First-principles data

- tetragonal Cu2TlAlSe4 (space group I-42m): PET-OMat-S (machine-learned potential) elastic stiffness coefficient c44 31.81 GPa, Hill-averaged Poisson ratio 0.322, longitudinal sound velocity v_l (polycrystalline) 3.790 km s⁻¹, transverse elastic wave velocity in the polycrystal 1.942 km s⁻¹, θ_D from the mean sound velocity 223.7 K
- tetragonal ZnIn2SnN4 (space group I-42m): DFT (PBEsol) elastic stiffness coefficient c44 87.51 GPa, Hill-averaged Poisson ratio 0.319, longitudinal sound velocity v_l (polycrystalline) 5.676 km s⁻¹, transverse elastic wave velocity in the polycrystal 2.926 km s⁻¹, θ_D from the mean sound velocity 400.6 K
- LaRhAl4Si2 (space group P4/mmm): PET-OMAD-S (machine-learned potential) elastic stiffness coefficient c44 64.51 GPa, Hill-averaged Poisson ratio 0.282, longitudinal sound velocity v_l (polycrystalline) 5.836 km s⁻¹, transverse elastic wave velocity in the polycrystal 3.213 km s⁻¹, θ_D from the mean sound velocity 408.6 K; vs experiment: Debye temperature 414 K (tetragonal, isostructural to EuRhAl4Si2, single crystal, calorimetric, heat capacity)
- tetragonal YTiN (space group P4/nmm): MACE-MPA-0 (machine-learned potential) elastic stiffness coefficient c44 84.00 GPa, Hill-averaged Poisson ratio 0.265, longitudinal sound velocity v_l (polycrystalline) 6.734 km s⁻¹, transverse elastic wave velocity in the polycrystal 3.808 km s⁻¹, θ_D from the mean sound velocity 502.2 K
- tetragonal CsRb3S2 (space group P-4m2): SevenNet-l3i5 (machine-learned potential) elastic stiffness coefficient c44 3.71 GPa, Hill-averaged Poisson ratio 0.327, longitudinal sound velocity v_l (polycrystalline) 2.715 km s⁻¹, transverse elastic wave velocity in the polycrystal 1.376 km s⁻¹, θ_D from the mean sound velocity 131.9 K
- hexagonal La2Pd2GaAs (space group P-6m2): PET-OMAD-S (machine-learned potential) elastic stiffness coefficient c44 12.90 GPa, Hill-averaged Poisson ratio 0.419, longitudinal sound velocity v_l (polycrystalline) 3.537 km s⁻¹, transverse elastic wave velocity in the polycrystal 1.322 km s⁻¹, θ_D from the mean sound velocity 159.2 K
- O3-NaScO2: PET-OMAD-S (machine-learned potential) elastic stiffness coefficient c44 47.92 GPa, Hill-averaged Poisson ratio 0.218, longitudinal sound velocity v_l (polycrystalline) 7.507 km s⁻¹, transverse elastic wave velocity in the polycrystal 4.507 km s⁻¹, θ_D from the mean sound velocity 655.5 K
- Ru2NiCu (space group R-3m): PET-OMat-S (machine-learned potential) elastic stiffness coefficient c44 91.09 GPa, Hill-averaged Poisson ratio 0.295, longitudinal sound velocity v_l (polycrystalline) 5.814 km s⁻¹, transverse elastic wave velocity in the polycrystal 3.133 km s⁻¹, θ_D from the mean sound velocity 445.6 K